Relaxed structures from a DFT study of AlSb (F-43m) with Ge on 3.12% of the Sb sites (5.4×10²⁰ cm⁻³); periodic array of neutral dopants, at the undoped r2SCAN+rVV10 lattice

They can include metastable forms, forms that only their symmetry keeps from distorting, and reference structures, such as a clean host or a free molecule. Many lattices were held, and may come from another functional.

A doped cell (32 Al, 1 Ge and 31 Sb atoms), relaxed in r2SCAN on the undoped crystal's lattice:
64
Lattice="12.3163 0 0 0 12.3163 0 0 0 12.3163" pbc="T T T"
Al 3.081 3.063 0
Al 0.005 6.17 0
Al 9.255 9.236 0
Al 6.147 12.312 0.001
Sb 1.528 1.512 1.516
Sb 7.702 1.533 1.538
Sb 4.619 4.616 1.538
Sb 10.784 4.616 1.538
Sb 1.561 7.722 1.514
Sb 7.7 7.699 1.537
Sb 4.595 10.757 1.514
Sb 10.805 10.789 1.517
Al 0.011 3.065 3.07
Al 6.16 3.074 3.078
Al 3.075 6.167 3.069
Al 9.242 6.158 3.078
Al 0.005 9.235 3.066
Al 6.15 9.243 3.069
Al 3.082 12.312 3.066
Al 9.252 12.307 3.07
Sb 4.619 1.534 4.621
Sb 10.783 1.534 4.62
Sb 1.543 4.616 4.621
Sb 7.701 4.616 4.62
Sb 4.619 7.698 4.62
Sb 10.783 7.698 4.62
Sb 1.543 10.775 4.62
Sb 7.702 10.774 4.621
Al 3.076 3.064 6.172
Al 9.242 3.075 6.162
Al 0.011 6.167 6.172
Al 6.16 6.157 6.162
Al 3.081 9.236 6.174
Al 9.253 9.241 6.172
Al 0.005 12.313 6.174
Al 6.15 12.306 6.172
Sb 1.559 1.51 7.726
Sb 7.701 1.534 7.702
Sb 4.619 4.615 7.703
Sb 10.784 4.616 7.702
Sb 1.526 7.722 7.726
Sb 7.702 7.698 7.703
Sb 4.595 10.79 7.726
Sb 10.807 10.758 7.726
Al 0.005 3.062 9.24
Al 6.151 3.065 9.246
Al 3.082 6.17 9.24
Al 9.252 6.167 9.246
Al 6.147 9.235 9.24
Al 9.255 12.313 9.24
Al 0.114 9.347 9.351
Al 2.971 12.203 9.351
Sb 4.596 1.511 10.763
Sb 10.805 1.512 10.794
Sb 1.543 4.617 10.778
Sb 7.702 4.616 10.778
Sb 4.594 7.723 10.795
Sb 10.806 7.721 10.762
Ge 1.535 10.784 10.779
Sb 7.701 10.774 10.778
Al 2.967 9.35 12.203
Al 0.11 12.207 12.211
Al 9.252 3.065 12.311
Al 6.15 6.167 12.31
